First-principles data

- SiHFClI system under study: Quantum ESPRESSO (B86bPBE-XDM) lattice energy (U) 42.0 kJ/mol, molar volume 74.1 cm³/mol, mass density 2.84 g/cm³
- FOY (space group #215): r2SCAN meta-GGA E_f -4.18 eV atom⁻¹; vs expt.: FOY (R-3m): formation enthalpy = -1235 kJ/mol (powder, 298 K, oxide melt drop solution calorimetry)
- Th-Cu-Sn compound ThCu2Sn (space group #194): r2SCAN meta-GGA magnetic moment 0.00 μB/atom
- Sr8(CN2)Te7 (space group R-3m): r2SCAN+rVV10 mass density 4.64 g/cm³, formation energy ΔEcp relative to the most competing phases 32 meV per atom, atomisation energy per atom 4.58 eV atom⁻¹
- ZrO2: monoclinic ZrO2 with 1 C and 2 Si added, and 2 Zr removed, structure 0b00db: r2SCAN meta-GGA E − E_initial -1.26 eV
- Ba2ScInO5 (barium scandium indium oxide) (space group #129): r2SCAN meta-GGA magnetic moment 0.00 μB/atom
- HfO2: monoclinic HfO2 with 1 Si added, and 1 Hf and 2 O removed, in charge state +2, structure 4020b7: our DFT code (PBEsol) E − E_initial -0.45 eV
- OsSi4P4 (space group P1), gap: HSE06, wavelength: 589, thickness: 500: an independent-particle absorption spectrum (r2SCAN+rVV10, shifted to HSE06's gap) calculated absorption onset offset E_onset − Eg 0.62 eV, polarization anisotropy of the absorption onset 0.19 eV, absorption coefficient at 589 nm 0.00 per μm, theoretical maximum solar cell efficiency for a film 500 nm thick 7.0 %, RI at 589 nm 3.87, birefringence value (Δn) at λ = 589 nm 0.129
- NaSi (sodium silicide) (space group #15): HSE06 hybrid DFT calculated minimum direct energy gap 1.77 eV
- BaHN (space group #62): r2SCAN+rVV10 mass density 4.96 g/cm³, formation energy ΔEcp relative to the most competing phases -80 meV per atom, atomisation energy per atom 3.90 eV atom⁻¹
- Pb6BeI14 (lead beryllium iodide) (space group #146): r2SCAN+rVV10 mass density 5.65 g/cm³, formation energy ΔEcp relative to the most competing phases 39 meV per atom, atomisation energy per atom 2.70 eV atom⁻¹
- crystal of GaAs with zinc doping of 10^18.45 per cm³, thermally annealed at 550 °C following 720 °C growth at anion share 0.6 under hydrogen at 10^−1 bar: our DFT code (r2SCAN) log10 of the free hole concentration p in cm⁻³ 18.45, log₁₀ of the concentration of compensating charges in cm⁻³ 12.12, supersaturation in energy terms -0.919 eV